Simulation summary

Crystal, Symmetry, Case, Theory, Remark, Result, observed
InAg2BaSe4, "I-42m, No. 121", "neutral selenium vacancy, 32-atom cell, μi = μi(pure element)", DFT-r2SCAN, -, formation enthalpy 1.10 eV, -
FeIr2Ni8, C2/m, "(110) surface, 6.8 Å film", DFT-PBEsol, -, avg. NN distance rNN 2.413 Å; slab thickness between the outermost nuclei 6.184 Å; minimum interatomic distance 2.374 Å, -
Bi2GaIn8, "Immm, No. 71", -, PET-OMAD-S (machine-learned potential), -, minimum optical phonon frequency ω_min at the Γ point (imaginary modes negative) 16.89 cm^-1, -
Al3GaLa, "I4mm, No. 107", "(1 0 0) surface, film 8.5 angstroms in thickness", DFT-HSE06, -, work function Φ 3.81 eV, -
Y4SiSeS2, "P2/m, No. 10", -, r²SCAN+SOC, -, density of states within about 0.4 eV of the Fermi energy 0.315 states/eV per atom, -
VMoWSe6, "Cm, No. 8", "sheet, 2-layer", DFT (LDA), -, density of states within about 0.2 eV of the Fermi energy 0.435 states/eV per atom; degree of spin polarisation around EF -9.04 %; largest local spin magnetic moment μ_spin 0.406 Bohr magnetons, -
SnFr2I4, "I4/mmm, No. 139", "(1 0 0) surface, film 15.3 angstroms in thickness", MS0, -, IP 4.67 eV, -
RhIrBaSi2, "I-4m2, No. 119", -, SevenNet-l3i5 (machine-learned potential), -, bulk modulus B0 73 GPa, -
Pt2Cu, I4/mmm, "(001) surface, 11.2 Å film", LDA+SOC, -, work function Φ 6.03 eV, -
InLaMgSiO6, "I-4, No. 82", -, DFT-r2SCAN, -, formation energy from the elements -2.85 eV atom⁻¹, -
lithium peroxide, "P-6m2, No. 187", "(11-20) surface, film 7.8 angstroms in thickness", HSE12, -, computed min. direct gap 4.275 eV, "bulk LiO (P63/mmc): optical gap 3.0 eV (powder, 295 K, UV/Vis diffuse reflectance)"
BaAlGeF, P4/nmm, "(101) surface, 11.6 Å film", DFT-HSE06, -, IP 2.25 eV, -
Ca2Ba2As2O, "I4/mmm, No. 139", "tellurium atom occupying an arsenic lattice site, 1 out of 10", r²SCAN+D3(BJ)-ATM, -, substitution energy -0.25 eV, -
Cd2KRbAs2, "P4mm, No. 99", "barium atom occupying a rubidium lattice site, 1 out of 4", DFT-r2SCAN, -, unit-cell edge length a 4.696 Å; c 7.861 Å; average distance from the dopant site to its 9 nearest neighbors 3.493 Å; change in cell volume per atom 0.356 %, -
Ni2PdCo3, "P4/mmm, No. 123", "(1 0 1) surface, film 9.8 angstroms in thickness", DFT-r2SCAN, doubtful: it includes the strain energy of another functional's geometry, surface formation energy 2.19 J/m², -
CuCo3Ru, "R3m, No. 160", "(11-20) surface, film 5.1 angstroms in thickness", DFT-r2SCAN, -, work function Φ 4.42 eV, -
L12 PtFe3, -, "gallium atom occupying an iron lattice site, 1 out of 24", DFT-r2SCAN, "doubtful: the cells may differ in a second way, such as a distortion that only some of them made, so their differences needn't come from the stated change", substitution energy -0.94 eV, -
CsZn4As3, P4/mmm, "neutral As vacancy (4-fold site), 32-atom cell, from the pure elements", DFT-r2SCAN, -, formation enthalpy 2.31 eV, -
RhCs4O4, "I4/m, No. 87", "(1 0 0) surface, film 12.9 angstroms in thickness", DFT-PBEsol, not the ground state, conduction band minimum below the vacuum level 1.51 eV, -
dinickel germanide, "P6_3/mmc, No. 194", "antimony atom occupying a germanium lattice site, 1 out of 12", DFT-HSE06, doubtful: it includes the strain energy of another functional's geometry, substitution energy 0.54 eV, -
ZnNaRbS2, "C2/c, No. 15", "silver atom occupying a zinc lattice site, 1 out of 6", r²SCAN+D4, -, substitution energy 2.43 eV, -
Nb4Hf2CN5, "P3m1, No. 156", "neutral niobium vacancy (site 1 of 4), 48-atom cell, μi = μi(pure element)", DFT-r2SCAN, -, formation enthalpy 4.20 eV, -
SnSbAs2, "R3m, No. 160", "cadmium atom occupying an antimony lattice site, 1 out of 7", DFT-HSE06, "doubtful: the average over energy may be far from the value at the Fermi level itself, and can even change the other way", density of states within about 0.4 eV of the Fermi energy 0.325 states/eV per atom, -
NiIr2Sc3, "P4/mmm, No. 123", -, DFT-r2SCAN, -, volume 16.4 Å^3/atom, -
Pd2BaGe, "R-3m, No. 166", "(11-20) surface, film 8.7 angstroms in thickness", rMS-RPBEl, doubtful: it includes the strain energy of another functional's geometry, surface formation energy 0.81 J/m², -
Zn3Cd2S5, "C2, No. 5", "(1 0 0) surface, film 17.6 angstroms in thickness", DFT-PBEsol, -, surface formation energy 0.89 J/m², -
Sn2Si5C6Ge, "R3m, No. 160", -, DFT-PBEsol, doubtful: it relaxed to a cell whose proportions differ from the given one's by over 8%, density of states within about 0.4 eV of the Fermi energy 0.105 states/eV per atom, -
CuYSTe, "P2_1/c, No. 14", "(0 1 0) surface, film 11.0 angstroms in thickness", DFT-r2SCAN, -, computed band gap 0.68 eV, -
Ba4AsBr5, "Immm, No. 71", -, DFT-r2SCAN, -, average electron effective mass 0.50 mₑ, -
AlB2-type niobium diboride, "P6/mmm, No. 191", -, DFT-PBEsol, -, density of states within about 0.4 eV of the Fermi energy 0.335 states/eV per atom, -
ZnMo2Ti3, "P4/mmm, No. 123", "(1 0 1) surface, film 9.0 angstroms in thickness", PET-OMat-S (machine-learned potential), -, surface formation energy 2.10 J/m², -
PdRuF6, R-3, "Os substituting for Ru, 1 in 4", r²SCAN+rVV10, -, largest local spin magnetic moment μ_spin 1.437 Bohr magnetons, -